Calculated properties

According to r2SCAN, SbScO3 [R3m] has a cell volume per atom of 15 Å³/atom.

According to mBEEF, TaCo [Pm-3m, no. 221] (remark: not the ground state) has a cell volume per atom of 14 Å³/atom.

At the PET-OMAD-S (machine-learned potential) level, SrIn [Cmcm, no. 63] shows a cell volume per atom of 34 Å³/atom.

At the PBEsol level, CoNi4Al5 [P3m1] (at 8 GPa) shows a cell volume per atom of 12 Å³/atom.

According to rSCAN, ScAl6GaN8 [P3m1] has a cell volume per atom of 11 Å³/atom.

According to r2SCAN, PtPd3Ge4 [Pm] has a cell volume per atom of 16 Å³/atom.

According to TPSS, Heusler MnRh2Si has a cell volume per atom of 13 Å³/atom.

At the r2SCAN level, VTi5Al2 [R-3m, no. 166] (remark: doubtful) shows a cell volume per atom of 16 Å³/atom.

At the PBEsol level, KBrI6 [C2/m] shows a cell volume per atom of 46 Å³/atom.

According to HSEsol, ordered Ba0.5Sr0.5Cd [R3m, no. 160] has a cell volume per atom of 41 Å³/atom.

At the r2SCAN level, SrHOBr [P63mc, no. 186] shows a cell volume per atom of 20 Å³/atom.

According to PBEsol, SbAgSe2 [R-3m, no. 166] has a cell volume per atom of 23 Å³/atom.

As measured, Cs2PdF6 (Fm-3m) has a volume of 20.25 Å³/atom (diffraction). At the PBEsol level, Cs2PdF6 [Fm-3m, no. 225] shows a cell volume per atom of 20 Å³/atom.

According to PBEsol, Sn4SO7 [R3] has a cell volume per atom of 12 Å³/atom.

At the PBEsol level, Nb2Ti3V4 [P-3m1] (+1% biaxial strain in the (0001) plane) shows a cell volume per atom of 15 Å³/atom.

At the PBEsol level, MgHg2Te3 [P-3m1] shows a cell volume per atom of 27 Å³/atom.